First-principles data

crystal	space group	system	theory	remark	result	experiment
CeOS	F-43m	-	r2SCAN	doubtful	mean electron effective mass 3.31 electron masses	-
FeCo<sub>3</sub>	Pm-3m	-	EAM (force field)	-	longitudinal speed of sound in a polycrystal 5.157 km/s; transverse speed of sound in a polycrystal 2.425 km/s; elastic Debye temperature 362.5 K	-
LiPbBi	F-43m	-	LDA	-	density 7.469 g/cm³; mean distance to the nearest neighbour 3.126 Å; lattice constant a 7.219 Å; mean distance from the Pb site to its 4 nearest neighbours 3.126 Å	-
ZrTi<sub>3</sub>Si<sub>2</sub>Ge<sub>2</sub>	Pm	-1.5% biaxial strain in the (001) plane	PET-OMat-S (machine-learned potential)	-	volume 16.1 Å³ per atom	-
lautite (CuAsS)	Pnma	+1% biaxial strain in the (001) plane	revTPSS	-	density of states within about 0.4 eV of the Fermi level 0.102 states/eV per atom	-
LaTeCl	P4/nmm	-	r2SCAN	-	lattice constant a 4.558 Å; lattice constant c 8.310 Å; density 5.810 g/cm³; mean distance to the nearest neighbour 3.124 Å; shortest distance from Cl to its first shell of neighbours 3.034 Å; longest distance from Cl to its first shell of neighbours 3.223 Å	a = 4.517, c = 8.274 Å (X-ray diffraction)
Al7PAs6	R3	-	PBEsol	-	lowest optical phonon at the zone centre (negative if imaginary) 98.38 cm⁻¹	-
Mg<sub>2</sub>SSe	P-4m2	-	AM05	-	bulk modulus 51 GPa	-
Sb2AlP2As	P3m1	on the lattice of In2AlP2As	r2SCAN	-	density of states within about 0.2 eV of the Fermi level 0.532 states/eV per atom	-
ScGaAlInO<sub>6</sub>	R3	+1.5% uniaxial strain along [0001], other dimensions held	LDA	-	lowest optical phonon at the zone centre (negative if imaginary) 151.0 cm⁻¹	-
PbSi<sub>7</sub>	Amm2	-	PET-OMat-S (machine-learned potential)	-	lowest optical phonon at the zone centre (negative if imaginary) 36.37 cm⁻¹	-
Li<sub>3</sub>Cu<sub>4</sub>NbO<sub>8</sub>	C2/m	-1.2% uniaxial strain along [001]	MACE-MPA-0 (machine-learned potential)	-	energy relative to the unstrained cell 0.701 meV/atom; uniaxial stress, positive in tension -1.879 GPa	-
zinc-blende tantalum carbide	-	+6.75% shear strain between [001] and [110]	PBEsol	-	mean distance to the nearest neighbour 2.059 Å; shortest distance from C to its first shell of neighbours 2.059 Å; longest distance from C to its first shell of neighbours 2.094 Å	-
B3PAs2	Imm2	+0.8% biaxial strain in the (100) plane	GW (G0W0 from PBE)	-	calculated band gap 1.75 eV	-
ScMn<sub>2</sub>AlAs	I4mm	-	SevenNet-0 (machine-learned potential)	-	shear modulus (Hill average) 21.44 GPa; Young's modulus (Hill average) 59.26 GPa; elastic constant C11 100.2 GPa; elastic constant C12 88.66 GPa; elastic constant C13 61.35 GPa; elastic constant C33 128.3 GPa	-
ZrVS4	Pc	spins alternating (001) planes	PBEsol	-	density 4.291 g/cm³; mean distance to the nearest neighbour 2.394 Å	-
zinc-blende CdTe	F-43m	-	r2SCAN	-	Poisson's ratio (Hill average) 0.343; longitudinal speed of sound in a polycrystal 3.251 km/s; transverse speed of sound in a polycrystal 1.591 km/s; elastic Debye temperature 162.7 K	Poisson's ratio 0.4, longitudinal speed of sound 3.4 km/s (zincblende, 300 K), transverse speed of sound 1.7 km/s (zincblende, 300 K), Debye temperature 160 K (zincblende, calorimetric, low-temperature limit)
MnIr2Au	Pmm2	-	PBEsol	not the ground state	net magnetic moment 0.79 μB per atom	-
magnesium plumbide (Mg<sub>2</sub>Pb)	Fm-3m	at 3 GPa	PBEsol	-	volume 24.9 Å³ per atom	Mg2Pb (Fm-3m) at ambient pressure: volume 26.62 Å³/atom (diffraction)
alpha-BeCl2	Ibam	-	PBE+D3(BJ)	-	density 2.002 g/cm³; mean distance to the nearest neighbour 2.026 Å; lattice constant c 5.188 Å; mean distance from the Cl site to its 2 nearest neighbours 2.026 Å	density 1.9 g/cm³ (orthorhombic), a = 5.285, b = 9.807, c = 5.227 Å (diffraction, on the paper's own axes)
Ga<sub>4</sub>BiAs<sub>2</sub>Sb	Pmm2	-	PBEsol	-	lowest optical phonon at the zone centre (negative if imaginary) 39.92 cm⁻¹	-
CuPt-ordered InGaSb<sub>2</sub>	-	at 1 GPa	PBEsol	-	lattice constant a 4.435 Å; lattice constant c 21.79 Å; density 5.745 g/cm³; mean distance to the nearest neighbour 2.675 Å; shortest distance from Ga to its first shell of neighbours 2.629 Å; longest distance from Ga to its first shell of neighbours 2.685 Å	-
Sc<sub>7</sub>InN<sub>8</sub>	C2/m	+0.5% biaxial strain in the (010) plane	PBEsol	-	mean electron effective mass 0.26 electron masses	-
Mg4TeSe3	P-43m	-	PBEsol	-	lattice constant a 6.061 Å; density 3.443 g/cm³; mean distance to the nearest neighbour 2.608 Å	-
GeSiN<sub>2</sub>O	Cm	+1% uniaxial strain along [100]	PBEsol	doubtful	hole mass (harmonic mean over directions) 2.825 m_e	-
manganese metagermanate ilmenite	-	+2% uniaxial strain along [0001]	PBE	-	net magnetic moment 0.00 μB per atom	-
B2NAs	P-6m2	-	vdW-DF	-	volume 15.0 Å³ per atom	-
Cs<sub>2</sub>TaPAs	Immm	-	SevenNet-l3i5 (machine-learned potential)	doubtful: it relaxed to a cell whose proportions differ from the given one's by over 8%	shear modulus (Hill average) 9.03 GPa; Young's modulus (Hill average) 22.59 GPa; Poisson's ratio (Hill average) 0.251; longitudinal speed of sound in a polycrystal 2.470 km/s; transverse speed of sound in a polycrystal 1.425 km/s; elastic Debye temperature 136.3 K	-
In<sub>4</sub>As<sub>3</sub>Sb	Amm2	-3% biaxial strain in the (001) plane	PBEsol+D3	-	volume 28.9 Å³ per atom	-
paraelectric LiNbO3	R-3c	+1% uniaxial strain along [1-100]	PBEsol	doubtful	hole mass (harmonic mean over directions) 1.776 m_e	-
Pb<sub>4</sub>SnSe<sub>5</sub>	I4/mmm	-	HSE03	doubtful: the gap is so narrow that the bands may be crossed or inverted	calculated band gap 0.12 eV	-
Ba<sub>2</sub>LaIrO<sub>6</sub>	R-3	-	PW91	-	density of states within about 0.2 eV of the Fermi level 0.380 states/eV per atom; spin polarisation near the Fermi level -90.02 %; largest spin moment on one atom 1.013 μB	-